First-principles data

With GFN1-xTB (tight binding), we obtain for wurtzite AlAs in P63mc a GH of 27.42 GPa, an E_Hill of 72.41 GPa, an elastic constant C11 of 106.1 GPa, an elastic constant C12 of 54.28 GPa, an elastic constant C13 of 37.60 GPa and an elastic constant C33 of 134.2 GPa. Experiment gives AlAs (F-43m) a shear modulus of 44 GPa and a Young's modulus of 116 GPa.
Calculations on Ta2O5 in Pmmn, #59 (+0.75% biaxial strain in the (001) plane) with PBEsol yield a me* of 0.41 m₀.
With LDA, we obtain for SnSi3 in P3m1, #156 a cell volume per atom of 22.6 Å³/atom.
Calculations on Ga8Ca3 in Immm, #71 (+2% biaxial strain in the (001) plane) with PBEsol yield a calculated band gap of 0.00 eV.
With r²SCAN, we obtain for Ti4Co7Ge3Si3 in R3m (-3% biaxial strain in the (0001) plane, other dimensions held) (remark: doubtful: the average over energy may be far from the value at the Fermi level itself, and can even change the other way) a D(E) averaged from about 0.4 eV below to about 0.4 eV above EF of 0.689 states/eV per atom.
Calculations on GaScCdC2 in P-4m2, #115 with PBEsol yield a ρ of 5.373 g cm⁻³, an average nearest-neighbor distance ⟨dNN⟩ of 2.317 Å, an a of 3.872 Å, a lattice constant c of 5.177 Å and an average distance from the Cd site to its 4 nearest neighbors of 2.309 Å.
With PBEsol, we obtain for Li2TaNbO6 in C2 a me* of 1.67 m₀.
With PBEsol, we obtain for rutile-type NiF2 (-1.6% biaxial strain in the (001) plane) a magnetic moment per atom of 0.00 μB per atom.
Calculations on GaInSeTe in P42/mcm, #132 with PW91 yield a calculated band gap of 0.00 eV.
Calculations on W4Se7Te in P3m1, #156 (-4.5% biaxial strain in the (0001) plane) with r2SCAN+rVV10 yield a calculated band gap of 0.61 eV.
With PBE, we obtain for V2STe2 in P3m1, #156 (-2.4% biaxial strain in the (0001) plane) a magnetic moment per atom of 0.00 μB per atom.
Calculations on a sheet of Ga6TeS2Se3 with HSE06@PBE (remark: doubtful) yield an E_vac − E_CBM of 3.48 eV.
Calculations on BaPd2Sb2 in P4/mmm with PBEsol (remark: without LO-TO splitting) yield a highest optical phonon frequency at Γ of 189 cm-1.
Calculations on La2MoO6 in R-3 with HSE06 yield a calculated band gap of 3.66 eV. When La2MoO6 (I-42m) is measured, the band gap is 3.65 eV (powder, absorption edge from reflection spectrum).
Calculations on YScN2 in Fd-3m with BLYP (remark: doubtful: it includes the strain energy of another functional's geometry) yield a formation energy per atom of -1.79 eV/atom.
With PBEsol, we obtain for MnPbO3 in R3c (remark: not the ground state) a cell volume per atom of 11.2 Å³/atom.
Calculations on ilmenite-type ZnSiO3 in R-3 (+1.5% uniaxial strain along [1-100]) with rigid-ion Morse (force field) yield a cell volume per atom of 9.1 Å³/atom. In the lab, unstrained ZnSiO3 (C2/c) shows a volume of 11.05 Å³/atom (diffraction).
With PBE+D4, we obtain for Ba4P2FCl in C2/m, #12 (-0.5% biaxial strain in the (010) plane) a calculated minimum direct band gap of 1.371 eV.
Calculations on NaCsF2 in R-3m, #166 with r²SCAN yield a me* of 0.45 m₀.
With rev-vdW-DF2, we obtain for GeBi4Te7 in P-3m1, #164 (-0.5% biaxial strain in the (0001) plane) an a of 4.366 Å, a lattice constant c of 24.08 Å, a ρ of 7.526 g cm⁻³, an average nearest-neighbor distance ⟨dNN⟩ of 3.076 Å, a shortest Ge nearest-neighbour distance of 3.014 Å and a longest Ge–neighbour distance in the first coordination sphere of 3.014 Å. Experimentally, unstrained GeBi4Te7 (P-3m1) has a = 4.36, c = 23.92 Å (powder XRD). Experimentally, unstrained GeBi4Te7 (trigonal, P-3m1) has a density of 7.638 g/cm³ (from X-ray cell).
With PBE, we obtain for rock-salt HgS in Fm-3m a calculated band gap of 0.00 eV. When HgS (P3221) is measured, the band gap is 2.0 eV.
Calculations on MnSr2BaO5 in I4/mcm, #140 with PBE+U yield a max. atomic spin moment ms of 2.880 μB.
With optB88-vdW, we obtain for 1T-TaSe2 (+1% biaxial strain in the (0001) plane) a cell volume per atom of 23.1 Å³/atom. When unstrained TaSe2 (P63/mmc) is measured, the volume is 21.58 Å³/atom (diffraction).
Calculations on GeSi4C5 in P3m1, #156 (+1% biaxial strain in the (0001) plane, other dimensions held) with PBE+D3 yield a direction-averaged hole mass mh (harmonic mean) of 0.584 m₀.
Calculations on PbGeSi10 in Cm, #8 with r²SCAN (remark: doubtful: the gap is so narrow that the bands may be crossed or inverted) yield a calculated minimum direct band gap of 0.238 eV.
Calculations on HfGeO4 in Cmmm with HSE06 yield a calculated minimum direct band gap of 3.189 eV.
With r2SCAN+D3(BJ), we obtain for CuLi2F4 in P21/c, #14 a direction-averaged hole mass mh (harmonic mean) of 5.572 m₀ and a max. atomic spin moment ms of 0.746 μB.
With PBEsol, we obtain for ZnAgMn6N2 in P4/mmm, #123 a cell volume per atom of 10.9 Å³/atom.
Calculations on Hg3MgS3Se in Pm, #6 with PET-MAD-S 1.6 (machine-learned potential) (remark: without LO-TO splitting) yield a highest optical phonon frequency at Γ of 330 cm-1.
With SevenNet-0 (machine-learned potential), we obtain for AlInO3 in R32, #155 (+1.5% uniaxial strain along [1-100]) an energy relative to the unstrained structure of 1.553 meV per atom and an axial stress under uniaxial loading (tensile positive) of 3.049 GPa.
With PBEsol, we obtain for CoRh in R-3m, #166 (-0.8% uniaxial strain along [0001]) a D(E) averaged from about 0.2 eV below to about 0.2 eV above EF of 1.534 states/eV per atom, a ⟨vF⟩ of 3.612 10⁵ m/s, a spin polarization near the Fermi level of -14.25 %, a max. atomic spin moment ms of 1.689 μB, an energy relative to the unstrained structure of 1.106 meV per atom and an axial stress under uniaxial loading (tensile positive) of -3.166 GPa.
With HSEsol, we obtain for a 2D sheet of LiF2 (on the lattice of AgF2) (remark: doubtful: this k-mesh is coarse for a metal) an E_vac − EF of 8.27 eV.